DFT results

compound; space group; system; method; remark; result; observed
Rb2ZnGe; #63; -; DFT (r2SCAN); -; "a 10.96 Å; lattice constant b 7.900 Å; unit cell dimension c 6.398 Å"; -
cubic TaC; -; substitutional Ca on the Ta site (Ca_Ta), 1 in 27; DFT (r2SCAN); -; "a 4.475 Å; average of the 6 shortest interatomic distances from the doping site 2.327 Å; relative change in volume per atom 0.844 %"; -
Pb6SSe3Te2; C2/m; Cl substituting for Se (site 2 of 2), 16.7% Cl; DFT (r2SCAN); -; "a 7.613 Å; lattice constant b 13.31 Å; unit cell dimension c 7.756 Å; average of the 6 shortest interatomic distances from the doping site 3.222 Å; relative change in volume per atom 0.481 %"; -
WMoSTe3; #6; substitutional I on the Te site (I_Te) (site 3 of 6), 1 in 12; r2SCAN+D3(BJ); -; "a 6.254 Å; lattice constant b 3.401 Å; unit cell dimension c 13.75 Å; average of the 3 shortest interatomic distances from the doping site 2.718 Å; relative change in volume per atom 0.387 %"; -
ScMoO4F; #12; -; hybrid DFT (HSE06); -; "a 9.211 Å; lattice constant b 7.024 Å; unit cell dimension c 8.676 Å; mass per unit volume 3.083 g/cm^3; average distance from each atom to its closest neighbor 1.832 Å; conventional-cell β 120.8 degrees"; -
ZrNbMn4; #164; -; DFT (r2SCAN); doubtful: the cells may be in different spin or electronic states, so their differences needn't come from the stated change; "a 5.182 Å; unit cell dimension c 8.065 Å; mass per unit volume 7.151 g/cm^3; average distance from each atom to its closest neighbor 2.630 Å; mean interatomic distance between zirconium and its 16 nearest neighbouring atoms 3.044 Å"; -
CdAlCl4; #2; -; HSE06+D3; -; "a 6.620 Å; lattice constant b 6.635 Å; unit cell dimension c 9.498 Å; mass per unit volume 2.656 g/cm^3; average distance from each atom to its closest neighbor 2.221 Å; average spacing between adjacent layers 9.225 Å"; b = 6.555 Å (single crystal, single-crystal structure determination, on the paper's own axes)
Ti3NiS6; #163; -; DFT (r2SCAN); -; "a 5.882 Å; unit cell dimension c 11.29 Å"; a = 5.88, c = 11.32 Å (diffraction)
Ge3Si3C8; #160; substitutional As on the Ge site (As_Ge) (site 2 of 3), 16.7% As; DFT (r2SCAN); -; "a 3.088 Å; unit cell dimension c 53.23 Å; average of the 4 shortest interatomic distances from the doping site 1.971 Å; relative change in volume per atom 0.197 %"; -
γ-CuMoO4; P-1; N substituting for O (site 6 of 12), 1 in 24; DFT (r2SCAN); -; "a 6.263 Å; lattice constant b 7.974 Å; unit cell dimension c 9.764 Å; average nearest-neighbor distance at the doped site 1.680 Å; relative change in volume per atom -0.390 %"; -
Y2Pt3Al; #194; substitutional Ge on the Al site (Ge_Al), 25% Ge; DFT (r2SCAN); -; "a 5.542 Å; unit cell dimension c 8.325 Å; average of the 6 shortest interatomic distances from the doping site 2.674 Å; relative change in volume per atom -0.001 %"; -
MnCo3Se4; P-43m; Cr substituting for Mn, 1 in 4; DFT-PBEsol; -; "a 5.203 Å; average of the 10 shortest interatomic distances from the doping site 2.492 Å; relative change in volume per atom 0.636 %"; -
MnFeAl4; #123; -; DFT-PBEsol; -; "a 2.991 Å; unit cell dimension c 8.538 Å; mass per unit volume 4.755 g/cm^3; average distance from each atom to its closest neighbor 2.486 Å; shortest interatomic contact 2.477 Å"; -
MnCu3N; #221; -; DFT (r2SCAN); -; "a 3.908 Å; mass per unit volume 7.223 g/cm^3; average distance from each atom to its closest neighbor 2.116 Å; mean interatomic distance between copper and its 2 nearest neighbouring atoms 1.954 Å; mean interatomic distance between manganese and its 2 nearest neighbouring atoms 2.763 Å"; -
Ga3Al3N4As2; P3m1; -; DFT (r2SCAN); -; "a 3.400 Å; unit cell dimension c 17.09 Å"; -
InNiO3; Pnma; -; DFT (r2SCAN); -; "a 5.299 Å; lattice constant b 7.468 Å; unit cell dimension c 5.081 Å; mass per unit volume 7.317 g/cm^3; average distance from each atom to its closest neighbor 1.977 Å; shortest interatomic contact 1.925 Å"; -
Ti2ZnO; #11; -; DFT (r2SCAN); -; "a 2.910 Å; lattice constant b 4.083 Å; unit cell dimension c 8.524 Å"; -
Nb10Si7; #162; substitutional Zn on the Si site (Zn_Si) (6-fold site), 1 in 14; DFT (r2SCAN); -; "a 7.672 Å; unit cell dimension c 5.338 Å; average of the 6 shortest interatomic distances from the doping site 2.512 Å; relative change in volume per atom 0.191 %"; -
ZnGePAs; Cc; S substituting for P, 1 in 8; DFT (r2SCAN); -; "a 7.881 Å; lattice constant b 7.890 Å; unit cell dimension c 6.775 Å; average of the 4 shortest interatomic distances from the doping site 2.434 Å; relative change in volume per atom 1.158 %"; -
InAl2P3; #156; substitutional Ge on the Al site (Ge_Al) (site 4 of 4), 1 in 16; DFT (r2SCAN); -; "a 3.970 Å; unit cell dimension c 19.57 Å; average of the 4 shortest interatomic distances from the doping site 2.439 Å; relative change in volume per atom 0.224 %"; -
Rh3Pt12Cu; #123; substitutional Fe on the Pt site (Fe_Pt) (site 3 of 5), 4.17% Fe; DFT-PBEsol; -; "a 3.865 Å; unit cell dimension c 15.48 Å; average of the 12 shortest interatomic distances from the doping site 2.713 Å; relative change in volume per atom -0.505 %"; -
Sn2Ge2SeTe3; #8; substitutional Br on the Te site (Br_Te) (site 3 of 3), 8.33% Br; DFT (r2SCAN); -; "a 15.11 Å; lattice constant b 4.283 Å; unit cell dimension c 7.403 Å; average of the 6 shortest interatomic distances from the doping site 3.233 Å; relative change in volume per atom 0.227 %"; -
In6Se3S5; #160; substitutional Pb on the In site (Pb_In) (next to 4 S), 1 in 12; DFT (r2SCAN); -; "a 7.976 Å; unit cell dimension c 19.70 Å; average of the 4 shortest interatomic distances from the doping site 2.804 Å; relative change in volume per atom 1.409 %"; -
Ga14Se7Bi2Te12; #1; far pair; DFT (r2SCAN); -; "a 10.33 Å; lattice constant b 11.05 Å; unit cell dimension c 11.06 Å; d_min(Bi–Bi) 5.342 Å"; -